Calculated properties

Within DFT (PBE), B27 FeB (opposite spins on successive (010) layers) is found to have a mean density of states in a window of roughly ±0.2 eV centred on EF of 0.833 states/eV per atom, a maximum local spin moment of 1.117 Bohr magnetons and an E − EFM (reference started ferromagnetic) of 57.57 meV per Fe atom. In experiments on FeB (Pnma), the ordered moment is 1.1 μB (for Fe, 4 K, magnetisation).